Computed values

orthorhombic BN (boron nitride) in Fmm2, No. 42 (sheared by +4.5% between the [100] and [010] axes) was studied in GW (G0W0@HSE06), where its calculated band gap equals 5.44 eV. Experimentally, unstrained BN (phase not stated) has a band gap of 6.4 eV (300 K, indirect).
BaCaGa4O8 in Imm2 (at 15 GPa) was studied in HISS, where its calculated band gap equals 6.22 eV.
cubic LiTaRuGe in F-43m, No. 216 (using the LiTaRuSi cell parameters) was studied in HLE17, where its calculated band gap equals 0.64 eV.
Within HSE, rhombohedral CsOsF6 (caesium hexafluoroosmate(V)) in R-3, No. 148 (+3% [1-100] uniaxial strain, lateral dimensions fixed) is found to have a calculated band gap of 3.71 eV.
Within HSE, In5N2P2As in R3m (+2.4% biaxial strain in the (0001) plane) is found to have a calculated band gap of 0.00 eV.
Within HSE, trigonal In2GaAl3P6 in P31m, No. 157 is found to have a calculated band gap of 2.24 eV.
Zn4Pb2Se4TeS in Cm was studied in r2SCANh, where its calculated band gap equals 2.06 eV.
tetragonal Ir2CdAl in P4/mmm, No. 123 (using the Ir2ZnAl cell parameters) was studied in HSE03, where its calculated band gap equals 0.00 eV.
tetragonal MgCu2GeSe4 in I-42m, No. 121 (+1.5% axial strain in the [001] direction) was studied in evGW0@r2SCAN, where its calculated band gap equals 0.89 eV.
Within HSE, cubic ordered Hf0.5Ti0.5Zn in Fm-3m, No. 225 is found to have a calculated band gap of 0.00 eV.
monoclinic Ag2HgSnS2Se2 in C2, No. 5 was studied in r²SCAN (remark: doubtful: the gap is so narrow that the bands may be crossed or inverted), where its calculated band gap equals 0.12 eV.
LiAuS in Cmcm was studied in vdW-DF3-opt2, where its calculated band gap equals 1.54 eV.
Within WC, tetragonal FePdCu2 in P4mm, No. 99 (-2% axial strain in the [100] direction) is found to have a calculated band gap of 0.00 eV.
trigonal Pd2AgSn2 in P3m1, No. 156 was studied in HSE, where its calculated band gap equals 0.00 eV.
tetragonal InScTi2Ag2 in I4mm, No. 107 was studied in PBEsol+SOC, where its calculated band gap equals 0.00 eV.
tetragonal MgSnO2 in I4mm, No. 107 (biaxial ε∥ = -0.5%, (100) plane) was studied in HLE17, where its calculated band gap equals 2.79 eV.
zinc-blende Si0.5Ge0.5 in F-43m, No. 216 (under biaxial strain of +3.6% in the (111) plane, other dimensions fixed) was studied in LC-ωPBE, where its calculated band gap equals 5.24 eV. When Si0.5Ge0.5 (alloy, amorphous) is measured, the optical gap is 1.45 eV (film, hydrogenated a-Si,Ge:H, about 50 at.% Ge, glow discharge, Tauc plot).
cubic Pd7Li in Fm-3m, No. 225 was studied in GGA-PBEsol, where its calculated band gap equals 0.00 eV.
Within HSE, In2GeTe4 in C2/m is found to have a calculated band gap of 0.00 eV.
Within HSE, tetragonal Li4ZrS4 in I-42m, No. 121 is found to have a calculated band gap of 3.92 eV.
Within HSEsol, tetragonal MgAg2SnSe4 in I-42m, No. 121 (biaxial ε∥ = +0.5%, (100) plane) is found to have a calculated band gap of 0.97 eV.
Within HSE, orthorhombic LiMgLaPd2 in F222, No. 22 is found to have a calculated band gap of 0.00 eV.
hexagonal AgAlS2 (silver aluminum disulfide) in P63/mmc, No. 194 was studied in LDA, where its calculated band gap equals 1.53 eV. In experiments on AgAlS2 (I-42d), the band gap is 3.13 eV (single crystal, room-temperature gap).
IrCu2Al3 in Cmmm was studied in HSE, where its calculated band gap equals 0.00 eV.
Al2B4As3Sb3 in P3m1 was studied in HSE, where its calculated band gap equals 1.07 eV.
orthorhombic NbRuRhCu in Pmmm, No. 47 was studied in HSE, where its calculated band gap equals 0.00 eV.
Within r2SCAN0, monoclinic La2In2Se5S in Cm, No. 8 is found to have a calculated band gap of 1.67 eV.
Within r2SCAN+D3(BJ)-ATM, stannite Ag2ZnSiS4 is found to have a calculated band gap of 1.70 eV. In the lab, Ag2ZnSiS4 (Pc) shows an optical gap of 3.28 eV.
WMo5 in Cmmm was studied in r²SCAN, where its calculated band gap equals 0.00 eV.
Within HSE, tetragonal ordered Si0.5Ge0.5O2 in I-4, No. 82 (1/1 superlattice) is found to have a calculated band gap of 6.79 eV.
Mg2Sn2PAs3 in C2 was studied in HSE, where its calculated band gap equals 1.45 eV.
Within r2SCAN+D3(BJ), orthorhombic In3AlNSb3 in Amm2, No. 38 (sheared by +4.5% between the [010] and [001] axes) is found to have a calculated band gap of 0.00 eV.